DFT results

PBE run on CoC2N2S2, sheet finished: maximum local spin moment = 0.749 Bohr magnetons
r2SCAN+D3(BJ) run on BrClI4K2Sn [I4mm] finished: formation enthalpy = -1.36 eV atom⁻¹
r2SCAN run on Nb4VSe8 [P63/mmc], at 2 GPa finished: DOS within ~0.4 eV of EF = 0.342 states/eV per atom, spin polarization P close to the Fermi level = 15.47 %, maximum local spin moment = 1.842 Bohr magnetons
rev-vdW-DF2 run on GeO4Sn2Zn [Cm] finished: volume = 15.2 Å³ per atom
PBE run on S2SeTi3 [P-6m2] (remark: doubtful) finished: DOS within ~0.2 eV of EF = 0.225 states/eV per atom
revPBE run on Mg4S3Te [Cm] (remark: doubtful) finished: mh* (harmonic average over directions) = 0.652 m₀
r2SCAN run on cementite (Fe3C) [Pnma] finished: volume = 9.7 Å³ per atom; vs experiment: volume 9.69 Å³/atom (240 K, diffraction)
r2SCAN run on Mg4CdS5 (magnesium cadmium sulfide) [R3m], at the lattice parameters of Mg4CdSe5 finished: computed Eg = 2.41 eV
HSE06@PBE run on WMoO6 (tungsten molybdenum oxide) [Fm-3m], (001) in-plane biaxial strain of +2.4% (remark: doubtful: the smearing may have much effect on the result) finished: computed Eg = 1.60 eV
PBE run on C54-Si2Ti, uniaxial strain ε = -1% along [001] finished: d_max from Ti to its first coordination shell = 2.783 angstrom, average strain perpendicular to the loading direction = 0.149 %
PBEsol run on Y6ScAlN8 (yttrium scandium aluminum nitride) [C2/m] finished: density = 5.642 g cm⁻³, average nearest-neighbor distance = 2.337 angstrom, cell parameter a = 21.84 angstrom, unit-cell parameter b = 3.340 angstrom, lattice parameter c = 5.816 angstrom, cell angle beta (conventional cell) = 95.45 °
PBEsol run on Na2TeCl3Br3 [R3m] finished: density = 3.079 g cm⁻³, average nearest-neighbor distance = 2.684 angstrom, cell parameter a = 7.292 angstrom, lattice parameter c = 18.26 angstrom, average Na-site bond length (12 nearest neighbors) = 3.649 angstrom
PET-OMat-S (machine-learned potential) run on ZnIn2S4 (zinc indium sulfide) [Aem2] finished: transverse sound velocity vt of the polycrystalline aggregate = 2.155 km/s, Debye temperature derived from elastic moduli = 244.0 K
PBEsol run on In2AlP3 (indium aluminum phosphide) [P3m1] finished: formation enthalpy = -0.31 eV atom⁻¹
r2SCAN run on Ba3Bi2O6 [I4/mmm] finished: volume = 19.3 Å³ per atom
r2SCAN run on NaCl-type CuO, 16 GPa finished: volume = 8.6 Å³ per atom; vs experiment: CuO (C2/c) at ambient pressure: volume 10.13 Å³/atom (diffraction)
PBEsol run on HO4RbS [P21/c], at the lattice parameters of CsHSO4 finished: computed lowest direct band-gap energy E_dir = 5.276 eV
r2SCAN run on NaCuRe2O8 (sodium copper rhenium oxide) [I-4] finished: computed lowest direct band-gap energy E_dir = 2.090 eV
PBEsol run on GePt8Si7 [Cm] finished: average Pt-site bond length (10 nearest neighbors) = 2.674 angstrom
PBEsol run on Ruddlesden–Popper KLaO4Ti, 2.5 GPa (remark: without LO-TO splitting) finished: maximum zone-center phonon frequency (no LO-TO splitting) = 875 cm-1
PBEsol run on Al2As2BSb [Cm] finished: volume = 21.8 Å³ per atom
PBE run on AlB2InN4 [Pm] (remark: without LO-TO splitting) finished: maximum zone-center phonon frequency (no LO-TO splitting) = 1144 cm-1
PET-OMat-S+D3(BJ) (machine-learned potential) run on KMgP (potassium magnesium phosphide) [P4/nmm], (110) in-plane biaxial strain of -3% finished: volume = 22.8 Å³ per atom
PBE+D3(BJ) run on Pt3Se4Te2 [P-3m1], +1.5% biaxial strain in the (0001) plane finished: computed Eg = 0.00 eV
SevenNet-0 (machine-learned potential) run on Ba2CaPb3O9 (barium calcium lead oxide) [P-3m1] finished: volume = 16.1 Å³ per atom
PBEsol run on Mg2SSe [P63mc] finished: density = 2.731 g cm⁻³, average nearest-neighbor distance = 2.476 angstrom, cell parameter a = 4.109 angstrom, lattice parameter c = 13.27 angstrom, average Mg-site bond length (4 nearest neighbors) = 2.509 angstrom
GFN1-xTB (tight binding) run on As2In4PSb [R3m] (remark: without LO-TO splitting) finished: maximum zone-center phonon frequency (no LO-TO splitting) = 327 cm-1
MACE-MPA-0+D3(BJ) (machine-learned potential) run on As3Ga4P [Pmm2] finished: volume = 22.2 Å³ per atom
HSE06@PBE run on CdZnTe2 [P3m1], +0.8% uniaxial strain along [1-100] finished: computed lowest direct band-gap energy E_dir = 1.537 eV
PBEsol run on CdSeSnTe [P4/mmm] finished: lowest zone-center optical phonon frequency (negative if imaginary) = -41.47 cm-1
PBEsol run on Sc12MnCoTe4 [P-62m], at 8 GPa finished: volumetric change = -8.209 %
LDA run on Mo2S2SeTe [P3m1], +1% biaxial strain in the (0001) plane, other dimensions held finished: lowest zone-center optical phonon frequency (negative if imaginary) = 27.57 cm-1